* zinc-blende BP (F-43m), -3% biaxial strain in the (001) plane: LDA mean atomic volume 10.8 Å³ per atom [observed: unstrained BP (F-43m): volume = 11.77 Å³/atom (diffraction)]
* ZrTiSiGe (Pm): PBEsol ΔH_f -0.61 eV/atom
* Ni2PtRuSi4 (Pm), +1.5% strain applied along the [100] axis: PBE density of electronic states g(E) within roughly 0.2 eV on either side of the Fermi level 0.320 states/eV per atom, energy relative to the unstrained structure 1.359 meV atom⁻¹, σ_uniaxial (tensile > 0) 2.610 GPa
* tetragonal PbTiO3 (P4mm): r2SCAN+rVV10+SOC mean atomic volume 12.7 Å³ per atom [observed: volume = 12.67 Å³/atom (158 K, diffraction)]